DFT results

[GFN1-xTB (tight binding)] aluminum gallium nitride AlGa₅N₆ in Cm: compression modulus = 98 GPa
[PBE0] ZrHfPbBaO₆ in Pmmm: calculated VBM–CBM gap = 5.37 eV
[GFN1-xTB (tight binding)] ordered Si₀.₅Sn₀.₅ in P3m1: mean atomic volume = 27.1 Å3/atom
[GW (G0W0@PBE)] magnesium cadmium zinc oxide MgCd₂ZnO₄ in Pm: calculated VBM–CBM gap = 1.32 eV
[HSEsol] ordered Ge₀.₅Sn₀.₅O₂ in Cmmm: calculated lowest direct bandgap = 2.700 eV
[r2SCAN meta-GGA] rock-salt NaCl in Fm-3m, at 2 GPa: melting point = 1405 K; vs experimental value: NaCl (NaCl type, Fm-3m) at ambient pressure: melting point = 1074 K
[HSE06@PBE] aluminum niobium carbide AlNbC₂ in P6₃mc, lattice parameters set to GaNbC₂ values: calculated lowest direct bandgap = 1.954 eV
[DFT-LDA] B₃N₂P in Imm2, uniaxial [100] strain of +0.8%: calculated lowest direct bandgap = 0.603 eV
[r2SCAN meta-GGA] Ti2NbTa2C5 in R3m, -2.25% uniaxial strain along [0001], other dimensions held: electronic DOS in a window of about ±0.2 eV centered on the Fermi energy = 0.304 states/eV per atom, strain energy E_s = 9.980 meV/atom, uniaxial stress σ (positive in tension) = -13.09 GPa
[GFN1-xTB (tight binding)] copper(II) chloride (CuCl₂) in P4/mmm (remark: doubtful: the reference from which the result counts may be unsound): relative energy E_rel (reference: P21/c structure) = 206.0 meV/atom
[DFT (PBEsol)] HfSnSi2O8 in Pm: density ρ = 6.650 g/cc, avg. NN distance r_NN = 1.862 Å, lattice parameter a = 4.447 Å, b-axis lattice constant = 2.966 Å, lattice constant c = 9.113 Å, ∠(a, c) of the conventional cell = 90.00 °
[DFT (PBE)] gallium scandium indium nitride Ga₂ScInN₄ in R3m: E_f = -0.35 eV/atom
[DFT (PBE)] α-PbO2-type tin dioxide in Pbcn: density ρ = 6.742 g/cc, avg. NN distance r_NN = 2.066 Å, lattice parameter a = 4.794 Å, b-axis lattice constant = 5.830 Å, lattice constant c = 5.312 Å, mean Sn-site bond distance (CN = 7) = 2.267 Å; vs experimental value: a = 4.714, b = 5.727, c = 5.214 Å (powder, X-ray diffraction, on the paper's own axes); SnO2 (P42/mnm): density = 6.95 g/cm³ (298 K)
[DFT-LDA] tantalum tungsten sulfide Ta₂WS₆ in Cm, biaxially strained by +2.25% in the (001) plane: electronic DOS in a window of about ±0.2 eV centered on the Fermi energy = 0.560 states/eV per atom
[RPBE] In₃Sb₂As in P3m1, strained +0.75% in shear between [0001] and [112̄0]: strain energy E_s = 0.115 meV/atom, stress in shear = 0.136 GPa
[rVV10] tungsten dioxide (WO₂) in P6₃/mmc: stiffness matrix element C13 = 14.75 GPa, stiffness matrix element C33 = 67.98 GPa, stiffness matrix element C44 = 12.12 GPa, Hill-averaged Poisson ratio = 0.269
[LAK] HfGeO4 in I41/a: electron band mass = 0.78 m_0
[DFT (PBE)] Nb₄C₃N in Pm3̄m: electronic DOS in a window of about ±0.2 eV centered on the Fermi energy = 0.367 states/eV per atom
[SevenNet-l3i5+D3(BJ) (machine-learned potential)] 1T-ZrSe2 in P-3m1, on the lattice of SnSe2: compression modulus = 26 GPa
[r2SCAN meta-GGA] lanthanum indium aluminum antimonide La₂InAl₂Sb in Imm2: mean atomic volume = 27.2 Å3/atom
[HSE06 hybrid DFT] GeSSe, 2D form, isotropic in-plane strain of +1% (remark: doubtful): conduction band minimum below the vacuum level = 5.81 eV
[DFT (PBEsol)] intermetallic Cu₃Ni in I4/mmm, uniaxial [100] strain of -1%: calculated VBM–CBM gap = 0.00 eV; vs experimental value: unstrained Cu0.75Ni0.25 (alloy, Fm-3m): band gap = 0 eV (metallic, no gap)
[HSE06@PBE] InAgSeS in I2₁2₁2₁, biaxially strained by +2% in the (010) plane: calculated lowest direct bandgap = 1.033 eV
[DFT (PBE)] Hf₂CN in Pmmm: calculated VBM–CBM gap = 0.00 eV